Q: What does DFT (PBEsol) give for LiBC (space group P6_3/mmc)?
A: The mean atomic volume is 7.5 A^3/atom.

Q: What does DFT (PBEsol) give for Sc2InN3 (space group P-3m1)?
A: The mean atomic volume is 11.6 A^3/atom.

Measurements on GeO2 (P42/mnm) find a volume of 9.26 Å³/atom (diffraction).
Task: estimate the r²SCAN+D3(BJ) result for tetragonal GeO2.
Answer: mean atomic volume 9.4 A^3/atom

Task: estimate the DFT (PBE) result for CuRh (space group P4/mmm).
Answer: mean atomic volume 13.2 A^3/atom

Task: estimate the DFT (PBEsol) result for In2AlPSb2 (space group I-4m2).
Answer: mean atomic volume 29.6 A^3/atom

Experimentally, NbRu2Al (Fm-3m) has a volume of 14.43 Å³/atom (diffraction).
Q: What does DFT (PBEsol) give for NbRu2Al intermetallic (space group Fm-3m)?
A: The mean atomic volume is 14.4 A^3/atom.

Q: What does PET-OMAD-S (machine-learned potential) give for Sc3Rh2Au intermetallic (space group P-3m1)?
A: The mean atomic volume is 17.0 A^3/atom.

Q: What does DFT (PBEsol) give for Nb7Au (space group Im-3m)?
A: The mean atomic volume is 17.3 A^3/atom.